Simulation summary

Crystal & Symmetry & System & Method & Remark & Result & lab value \\
\hline
Ag2GaAlO4 & P-3m1 & - & PBEsol & - & C33 467.9 GPa; C44 17.79 GPa & - \\
Sn5O6 & P21/c & ε_[001] = -1%, uniaxial & PBE+D3(BJ) & - & calculated bandgap 1.59 eV & - \\
LaB2O4Cl & P-1 & under 4 GPa pressure & PBEsol & - & average volume per atom 12.6 Å³/atom & LaB2O4Cl (P-1) at ambient pressure: volume = 13.53 Å³/atom (diffraction) \\
MoNb2CN2 & P3m1 & - & PET-OMAD-S (machine-learned potential) & - & C44 39.42 GPa; Poisson's ratio from the Hill-averaged bulk and shear moduli 0.394; longitudinal sound velocity vl (polycrystalline) 6.529 km s⁻¹; vt (polycrystal) 2.729 km s⁻¹; Debye temperature ΘD from the average sound velocity 419.4 K & - \\
CdSnO3 & R-3 & in the unit cell of CoSnO3 & PBEsol & - & calculated bandgap 1.73 eV & unstrained CdSnO3 (ilmenite, R-3): band gap = 3.07 eV \\
MoReS4 & P-6m2 & - & rev-vdW-DF2 & - & average volume per atom 17.6 Å³/atom & - \\
γ-Ca2SiO4 & Pnma & +1% (100) biaxial strain & PBEsol & - & unit-cell edge length a 11.08 Å; lattice parameter b 6.794 Å; lattice constant c 5.122 Å; ρ 2.967 g/cm³; avg. NN distance rNN 1.835 Å; shortest center-to-vertex distance in the Si coordination polyhedron 1.641 Å & Ca2SiO4 (Pnma): a = 11.224, b = 6.778, c = 5.081 Å (diffraction, on the paper's own axes); unstrained Ca2SiO4 (γ (olivine structure), Pnma): density = 2.97 g/cm³ (293 K) \\
KLaTi2O6 & Amm2 & - & PBEsol & - & calculated minimum direct band gap 2.025 eV & - \\
Bi4Sn & I4/mmm & - & r²SCAN & doubtful: it includes the strain energy of another functional's geometry & formation energy per atom 0.23 eV atom⁻¹ & - \\
MoP & F-43m & - & PET-OMat-S (machine-learned potential) & - & average volume per atom 19.9 Å³/atom & MoP (P-6m2): volume = 14.35 Å³/atom (diffraction) \\
Cr2AlB2 & Cmmm & +0.5% (100) biaxial strain & PBEsol & - & unit-cell edge length a 2.896 Å; lattice parameter b 11.03 Å; lattice constant c 2.916 Å; ρ 5.441 g/cm³; avg. NN distance rNN 2.013 Å; shortest center-to-vertex distance in the Cr coordination polyhedron 2.149 Å & Cr2AlB2 (Cmmm): a = 2.939, b = 11.06, c = 2.971 Å (powder X-ray diffraction, on the paper's own axes) \\
ordered Hf0.5Zr0.5NBr & - & two-dimensional (2D) nanosheet, +3% in-plane uniaxial strain perpendicular to the shortest lattice vector & PBEsol & - & electron effective mass 0.63 m₀ & - \\
Mg2PBr & P3m1 & - & PBE & - & electron effective mass 0.21 m₀ & - \\
Sn2PtS5Se & Cm & +3% equibiaxial strain in (100), other strain components zero & PBE & - & orientationally averaged effective hole mass (harmonic average) 0.492 m₀ & - \\
TiNbCo4Al2 & P-4m2 & +1% (001) biaxial strain & PBE & doubtful: the average over energy may be far from the value at the Fermi level itself, and can even change the other way & D(E) averaged from about 0.2 eV below to about 0.2 eV above EF 0.921 states/eV per atom & - \\
AlB2-type NbB2 & P6/mmm & - & LDA & - & D(E) averaged from about 0.2 eV below to about 0.2 eV above EF 0.327 states/eV per atom; Fermi-surface average of vF 8.445 10⁵ m/s & - \\